Compound	Symmetry	Case	Functional	Remark	Result	lab value
NaCaF3	#63	spin polarisation off	r2SCAN+rVV10	-	density 2.93 g/cm3; cohesion energy 4.86 eV atom⁻¹	-
Sc2SnC MAX phase	-	-	r2SCAN+rVV10	-	magnetization M 0.0 μ_B/atom	-
TmOBr	#129	temperature: 300	r2SCAN+rVV10	-	c-axis lattice thermal conductivity at room temperature from the Boltzmann transport equation with r2SCAN 0.86 W m⁻¹ K⁻¹	-
Y3RuAs2	#164	-	r2SCAN	-	density 5.92 g/cm3; signed distance to the hull of all other phases (positive above) 303 meV atom⁻¹; cohesion energy 5.08 eV atom⁻¹; Fermi-level density of states 0.28 per eV per atom	-
CaMgCd	#74	-	PBEsol	-	average volume per atom 25 Å3/atom	-
KVMoO6	Pnma	-	r2SCAN+rVV10	-	calculated band gap 3.3 eV	-
α-zirconium diiodide	#11	-	HSE06	-	calculated band gap 0.7 eV	band gap 0.1 eV (α (β-MoTe2 type), approximate, electrical)
Na2TaSbO6	#11	-	HSE06	-	calculated band gap 4.3 eV	-
monoclinic silicon arsenide	-	-	r2SCAN+rVV10	-	average volume per atom 23 Å3/atom	-
LiIr2Be	#187	-	r2SCAN	-	E_f -0.3 eV atom⁻¹	-
B2 PtAl	-	-	r2SCAN	-	density 12.79 g/cm3; signed distance to the hull of all other phases (positive above) 126 meV atom⁻¹; cohesion energy 5.62 eV atom⁻¹; Fermi-level density of states 0.31 per eV per atom	PtAl (P213): density 12.8 g/cm³ (X-ray)
Rb2U2O7 (rubidium diuranate)	#14	-	r2SCAN	-	high-frequency dielectric constant 3.77; lowest optical phonon frequency ω_opt(Γ) 30 cm^-1; max. Gamma-point phonon frequency (incl. LO/TO splitting) 875 cm^-1; lowest polar transverse optical phonon frequency ωTO 30 cm^-1; birefringence in the static limit 2.63	-
ZrNiAl5	#123	-	r2SCAN	-	average volume per atom 16 Å3/atom	-
WMoO6	P21	-	r2SCAN+rVV10	without LO-TO splitting	highest phonon wavenumber at q = 0 (without LO–TO splitting) 1051 cm^-1	-
AuTe2Br	#63	-	PBEsol	-	λ × mean-squared phonon energy 13 meV²; electron-phonon-coupling-weighted log-average phonon energy 7.8 meV	-
In3Ta3O6(BO3)2	#189	-	r2SCAN+rVV10 with independent particles and HSE06's gap, where absorption reaches 1 per μm	by direct transitions alone, 0.79 eV above the indirect gap	E(α = 1 μm⁻¹) 2.97 eV	-
Rb2Pt3S4	#69	-	r2SCAN+rVV10 with independent particles and HSE06's gap, at long wavelengths	-	IPA birefringence Δn(0) in the static limit 0.133; long-wavelength refractive index (IPA) 2.50	-
CsBrF2	#123	-	HSE06	-	calculated band gap 4.1 eV	-
BaTlBi	#156	-	HSE06	-	calculated band gap 0.8 eV	-
BaZrO3 (barium zirconate)	#74	-	an optimally tuned hybrid with spin-orbit coupling	-	calculated band gap 5.2 eV	BaZrO3 (cubic perovskite, Pm-3m): band gap 4.8 eV (powder, UV-visible spectroscopy)
PtPb4	#125	-	r2SCAN	-	r2SCAN logarithmically averaged phonon energy ħω_log 6.0 meV; clean-limit London penetration depth (r2SCAN) 57 nm; clean-limit coherence length (r2SCAN) 131 nm; spread of SC gap Δ(k) over the FS, r2SCAN 33 %; λ × mean-squared phonon energy 47 meV²	-
K3PdC2F	P4/mmm	-	r2SCAN+rVV10	-	E_f -0.8 eV atom⁻¹	-
Sc2PCl2	#164	-	r2SCAN	-	phonon contribution to the resistivity at room temperature along the best-conducting axis 18.11 μΩ cm; ratio of the resistivity along the least conductive direction to that along the most conductive 106.43; phonon-limited resistivity at 77 K from the Ziman formula (r2SCAN) 2.84 μΩ cm; r2SCAN phonon-limited TCR at room temperature 0.391 % per K; Drude relaxation time at room temperature (r2SCAN) 16.2 fs; intraband plasma energy at the r2SCAN level 3.34 eV	-
V4AlGeC2	P-6m2	-	PBEsol with the coupling to phonons	-	Sommerfeld coefficient 9.79 mJ/(mol K²)	-